1. sulvanite NbCu3S4 (P-43m, No. 215): DFT-r2SCAN density 4.14 g/cm³, energy above competing phases -59 meV/atom
2. beta-VAg3O4: r2SCAN+rVV10 formation energy -1.23 eV/atom
3. CsCl-type LiHg (Pm-3m): the bands' velocities (r2SCAN, with PBEsol's spin-orbit correction) plasma energy in r2SCAN, with any correction for spin-orbit coupling 8.13 eV
4. rhombohedral Sc8CN3 (R-3m, No. 166): DFT-r2SCAN magnetic moment 0.00 μB/atom
5. rhombohedral Ga2Rb3As2 (R-3m, No. 166), (0001) face: r2SCAN+rVV10 work function 2.05 eV
6. Ge2Te3 (P-31m): r2SCAN+rVV10 free path beyond which half of the heat is carried at 300 K by the Boltzmann equation in r2SCAN 30.6 nm, share of the heat-carrying phonons' scattering that is by four-phonon collisions at 300 K by the Boltzmann equation in r2SCAN 6.0 %
7. hexagonal FeTaB (P-62m, No. 189): DFT-r2SCAN shear modulus 186 GPa, Young's modulus 452 GPa
8. triclinic Ni2CuSeO6 (P1, No. 1): r2SCAN+U formation energy -0.92 eV/atom
9. HgCd4Se5 (R3m): strained cells' levels (r2SCAN, without spin-orbit coupling) electrons' deformation potential 4.3 eV
10. La4Si3 (I-43d): DFT-HSE06 density 5.23 g/cm³, energy above competing phases -5 meV/atom
11. monoclinic ZrAg2Te3 (C2/m, No. 12), temperature: 300, mass of: Ag, mass: 63.5: Boltzmann equation in r2SCAN, with Ag's mass set to 63.5 mean lattice thermal conductivity at 300 K by the Boltzmann equation in r2SCAN, with one element's mass changed 1.19 W/(m K), lattice thermal conductivity in its best direction at 300 K by the Boltzmann equation in r2SCAN, with one element's mass changed 1.55 W/(m K), lattice thermal conductivity in its worst direction at 300 K by the Boltzmann equation in r2SCAN, with one element's mass changed 0.81 W/(m K), ratio of the best direction's lattice thermal conductivity to the worst's at 300 K by the Boltzmann equation in r2SCAN, with one element's mass changed 1.90, mean lattice thermal conductivity with one isotope of each element at 300 K by the Boltzmann equation in r2SCAN, with one element's mass changed 1.19 W/(m K), mean width of the phonons, as a share of their frequency, at 300 K by the Boltzmann equation in r2SCAN, with one element's mass changed 4.69 %
12. cubic BiCa3P (Pm-3m, No. 221), start: HSE06: GW (G0W0 from HSE06) calculated band gap 0.77 eV
13. triclinic Mn3Na2O7 (P-1, No. 2): DFT-r2SCAN density 3.98 g/cm³, energy above competing phases -63 meV/atom, cohesive energy 4.71 eV/atom
14. stannite ZnCu2SiS4 (I-42m, No. 121): DFT-r2SCAN lattice thermal conductivity in its best direction at 300 K by the Boltzmann equation in r2SCAN 7.82 W/(m K)
15. monoclinic MoLiRbO4 (Cc, No. 9), (11-1) face: DFT-r2SCAN surface energy 0.34 J/m2
16. orthorhombic HgAg2SI2 (Cmc21, No. 36), (100) face: r2SCAN+rVV10 surface energy 0.23 J/m2
17. CsW(PO4)2 (C2/m): DFT-r2SCAN formation energy -2.35 eV/atom
18. cubic ZnTe (F-43m, No. 216): r2SCAN+rVV10 lattice thermal conductivity along a at 300 K by the Boltzmann equation in r2SCAN 20.56 W/(m K), lattice thermal conductivity along b at 300 K by the Boltzmann equation in r2SCAN 20.56 W/(m K), lattice thermal conductivity along c at 300 K by the Boltzmann equation in r2SCAN 20.56 W/(m K), free path beyond which half of the heat is carried at 300 K by the Boltzmann equation in r2SCAN 457.7 nm, mean lattice thermal conductivity with one isotope of each element at 300 K by the Boltzmann equation in r2SCAN 21.50 W/(m K), share of the heat-carrying phonons' scattering that is by four-phonon collisions at 300 K by the Boltzmann equation in r2SCAN 27.0 % [measured: thermal conductivity = 18 W/(m K) (300 K), thermal conductivity = 0.18 W/(cm K), or 18 W/(m K) (300 K, lattice part)]
19. orthorhombic VSCl (Pmmn, No. 59): DFT-r2SCAN density 3.08 g/cm³, cohesive energy 4.33 eV/atom
20. triclinic Al11O15N (P1, No. 1), (001) face: DFT-r2SCAN surface energy 1.61 J/m2
21. orthorhombic Cd2MgS3 (Imm2, No. 44): r2SCAN+rVV10 density 3.96 g/cm³, energy above competing phases 21 meV/atom, cohesive energy 3.35 eV/atom
22. Ti7WN8 (Fm-3m): DFT-r2SCAN formation energy -1.71 eV/atom
23. hexagonal ZnIr3 (P63/mmc, No. 194), spin-orbit: if heavy: the Boltzmann equation for a metal (r2SCAN, scaled by Ziman's formula, with PBEsol's spin-orbit correction) phonon-limited resistivity at 77 K by Ziman's formula in r2SCAN, with any correction for spin-orbit coupling 31.43 μΩ cm
24. tetragonal Ga2SiTe (I-42d, No. 122): r2SCAN+rVV10 volume 25.5 Å³/atom